Computed values

Al$_{4}$N$_{2}$PSb (Pm) was studied in SevenNet-0 (machine-learned potential), where its lowest zone-center optical phonon frequency (negative if imaginary) equals 81.42 1/cm. Ag$_{2}$TeI$_{4}$ (I4/m) was studied in r2SCAN, where its a equals 8.203 angstrom, its c-axis length equals 7.765 angstrom, its D$_{calc}$ equals 5.409 g cm⁻³ and its mean NN distance equals 2.889 angstrom. BaTiF6 (Fm-3m) was studied in MVS, where its calculated bandgap equals 5.67 eV. Within HSE06, Zn$_{3}$MgS$_{4}$ (P$\bar{4}$m2) (lattice parameters set to CdZn$_{3}$S$_{4}$ values) is found to have a calculated bandgap of 3.44 eV. As measured, Zn0.75Mg0.25S (alloy, P63mc) has a band gap of 3.95 eV (film, 300 K, optical transmission). Within PET-OMat-S (machine-learned potential), Ni$_{3}$W (I4/mmm) is found to have a K$_{0}$ of 241 GPa. Ti2FeSn3 (Cmmm) was studied in PBEsol+DMFT (remark: not the ground state), where its largest long-lived d-shell local moment in the paramagnetic state equals 1.159 Bohr magnetons, its maximum equal-time d-shell moment equals 2.050 Bohr magnetons and its effective mass enhancement equals 2.013. HfLa$_{4}$ (R$\bar{3}$m) (at p = 2 GPa) was studied in OFR2, where its electronic DOS in a window of about ±0.2 eV centered on the Fermi energy equals 1.391 states/eV per atom. Within PBEsol, RhZr$_{2}$Mg (P4mm) (uniaxially strained by +0.5% along [110]) is found to have an electronic DOS in a window of about ±0.2 eV centered on the Fermi energy of 0.493 states/eV per atom, an average Fermi velocity of 4.031 10⁵ m/s, an E(ε) − E(0) of 0.185 meV/atom and a uniaxial stress (tension positive) of 0.638 GPa. Within PBEsol, CdZn3Se4 (P-4m2) (+0.75% biaxial strain in the (110) plane) is found to have an E(ε) − E(0) of 0.563 meV/atom and an average of the two in-plane principal stresses (tension taken as positive) of 0.504 GPa. Within rVV10, moncheite (platinum ditelluride) is found to have an electronic DOS in a window of about ±0.4 eV centered on the Fermi energy of 0.423 states/eV per atom and a frequency of the highest optical mode at Γ in the computed cell of 155.4 1/cm. Within PBEsol, Mg$_{4}$Se$_{3}$Te (Cm) is found to have a cell volume per atom of 27.8 Å3/atom. Within LAK, InMg$_{3}$N (Pm$\bar{3}$m) is found to have a cell volume per atom of 16.7 Å3/atom. Within HSE03, PdTa$_{2}$Si$_{2}$ (Immm) is found to have a calculated bandgap of 0.00 eV. RuLiBr$_{4}$ (I$\bar{4}$) was studied in HSE06, where its cell volume per atom equals 34.4 Å3/atom. Within PBEsol, Ti$_{3}$SnC$_{2}$Ge$_{2}$ (Pmm2) is found to have an electronic DOS in a window of about ±0.2 eV centered on the Fermi energy of 0.746 states/eV per atom. Within rev-vdW-DF2, alpha-molybdenum ditelluride (uniaxially strained by +1% along [11$\bar{2}$0]) is found to have a lowest zone-center optical phonon frequency (negative if imaginary) of 24.61 1/cm.